- ordered Mg0.25Zn0.75O (#139): DFT (r2SCAN) cell volume per atom 9.6 Å³ per atom
- Y4SeS2 (R-3m), (11-20) surface, 5.8 Å film: DFT (r2SCAN) average DOS within approximately ±0.2 eV of the Fermi level 0.790 states/eV per atom
- Ca4AuSnN2 (#38): BEEF-vdW calculated band gap Eg 0.00 eV
- ZrPtZn2(110) surface (#216), 8.9 Å film: DFT (r2SCAN) average DOS within approximately ±0.2 eV of the Fermi level 0.688 states/eV per atom
- ordered ZnSe0.5Te0.5 (#156), neutral Te on the Zn site (next to 3 Se and 1 Te), 36-atom cell: hybrid DFT (HSE06) calculated largest Eg near the Fermi energy 1.277 eV, calculated gap between the highest occupied and lowest unoccupied levels 1.277 eV [experimental value: undoped ZnSe0.5Te0.5 (alloy, F-43m): band gap = 2.3 eV]
- KLaSSe (R3m): DFT-PBEsol (remark: without LO-TO splitting) maximum zone-center phonon frequency (no LO-TO splitting) 216 cm^-1
- Se2F (#1), Cl replacing Se (site 4 of 4), 4.17% Cl: r²SCAN+D3(BJ) lattice parameter along the a axis 4.823 angstrom, length of lattice vector b 5.547 angstrom, length of lattice vector c 6.197 angstrom, average bond length at the dopant site (2 nearest neighbors) 2.704 angstrom, volume change per atom 1.197 %
- Ga2Sn2Bi (I4/mmm), (101) surface, 11.2 Å film: TM workfunction 4.21 eV
- In3GaSe2S2 (#8), Bi replacing Se (next to 1 Ga and 2 In), 1 in 6: DFT (LDA) calculated largest Eg near the Fermi energy 0.664 eV, calculated gap between the highest occupied and lowest unoccupied levels 0.000 eV
- Mn3Pt(111) surface (#221), 8.3 Å film: DFT (r2SCAN) (remark: doubtful) workfunction 4.73 eV
- Mg3HgO2S2 (C2): DFT (r2SCAN) hole effective mass mh* harmonically averaged over directions 3.333 m_e, shear modulus (VRH average) 25.55 GPa, modulus of elasticity (Hill average) 69.36 GPa, E_mix (ref. Hg2OS and Mg2OS, both I-42d) -23.21 meV/atom, ν (Hill average) 0.357, longitudinal wave velocity of the polycrystalline aggregate 5.125 km/s
- TiIrCoSi (#216), Mg replacing Ti, 25% Mg: DFT (LDA) (remark: not the ground state; doubtful: the moment doesn't fit the electron count, so bands are partly filled on this k-mesh) M_tot per cell 5.782 Bohr magnetons, largest atomic spin magnetic moment 1.118 Bohr magnetons
- MnRhAs(11-20) surface (#186), 6.0 Å film: DFT (r2SCAN) net spin moment 1.35 μB per atom
- Sr2CaAu(001) surface (#62), 10.7 Å film: DFT (r2SCAN) surface energy γ 0.60 J/m^2
- TaIr4Al5 (P4/mmm), Nb substituting for Ta, 1 in 4: r²SCAN+SOC average DOS within approximately ±0.4 eV of the Fermi level 0.251 states/eV per atom
- ZrMoO4 (I41/amd), (110) surface, 7.0 Å film: hybrid DFT (HSE06) (remark: doubtful: two programs disagree under PBEsol) largest atomic spin magnetic moment 1.352 Bohr magnetons
- SnGe2Si2C (Cm): DFT-PBEsol (remark: doubtful: the cell and its end members may not have kept one structure) E_mix (ref. Ge3Si2C and Sn3Si2C, both Cm) 40.52 meV/atom
- HfCuGe2 (#129): rev-vdW-DF2 average DOS within approximately ±0.2 eV of the Fermi level 0.385 states/eV per atom
- V3S4 (#176), C replacing S (4-fold site), 1 in 16: hybrid DFT (HSE06) energy of substitution 3.42 eV
- CaMg3O4 (#47), neutral O vacancy defect (site 2 of 3), 32-atom cell, from the pure elements: DFT-PBEsol ΔEf 6.55 eV
- ordered ZrSe0.75Te1.25 (#6), 2D slab, 1 layer: r²SCAN+D3(BJ) average nearest-neighbor distance ⟨dNN⟩ 2.776 angstrom, thickness between the outermost atoms 3.697 angstrom, lattice parameter along the a axis 3.919 angstrom, length of lattice vector b 13.56 angstrom
- Nb2Se3 (P3m1): rVV10 average DOS within approximately ±0.2 eV of the Fermi level 0.510 states/eV per atom
- Zr2NiGe2(001) surface (#12), 8.5 Å film: DFT (r2SCAN) average DOS within approximately ±0.2 eV of the Fermi level 0.930 states/eV per atom
- ordered Cs0.8K0.2H, film, in (11-20) orientation,, about 9 Å thick (on the ordered crystal's own axes): DFT-PBEsol E_vac − E_VBM 2.99 eV
- Nb3C2 (R-3c), neutral Nb vacancy, 40-atom cell: DFT (r2SCAN) average outward breathing displacement of the defect's nearest neighbours -0.006 angstrom, largest displacement of a host atom 0.081 angstrom
- Ni8Al(001) surface (#139), 5.2 Å film: EAM (force field) surface energy γ 2.04 J/m^2
- PdSeO3 (#12), 2D slab, 2 layers: hybrid DFT (HSE06) calculated minimum direct energy gap 2.153 eV, hole effective mass mh* harmonically averaged over directions 1.556 m_e
- VHf2TaC4 (#166): HISS average DOS within approximately ±0.4 eV of the Fermi level 0.241 states/eV per atom
- ordered Zr0.5Ti0.5Se2 (#10), Bi replacing Se (next to 2 Ti and 1 Zr), 25% Bi: vdW-DF3-opt2 average DOS within approximately ±0.4 eV of the Fermi level 0.565 states/eV per atom
- GaAl2N3 (#119): hybrid DFT (HSE06) calculated largest Eg near the Fermi energy 4.457 eV, calculated gap between the highest occupied and lowest unoccupied levels 4.457 eV [experimental value: GaAl2N3 (alloy, P63mc): band gap = 4.87 eV (film, optical transmittance and reflectance)]
- CaAu2Ge2 (#139), neutral Ca on the Au site, 25-atom cell, from the pure elements: DFT (r2SCAN) ΔEf -0.44 eV
- MoCuAl2 (#123), neutral Mo on the Cu site, 32-atom cell: hybrid DFT (HSE06) average DOS within approximately ±0.4 eV of the Fermi level 0.286 states/eV per atom, spin polarisation of the electronic states near the Fermi level 24.53 %, largest atomic spin magnetic moment 0.751 Bohr magnetons